Simulation summary

- davemaoite (CaSiO₃) (Pm-3m), -1.5% equibiaxial strain in (001): r²SCANh volume per atom 8.9 Å³ per atom; vs measured: unstrained CaSiO3 (P-1): volume = 12.56 Å³/atom (diffraction)
- tetragonal Zr₂Ir₂Zn (P4/mbm): DFT (PBEsol) volume per atom 17.8 Å³ per atom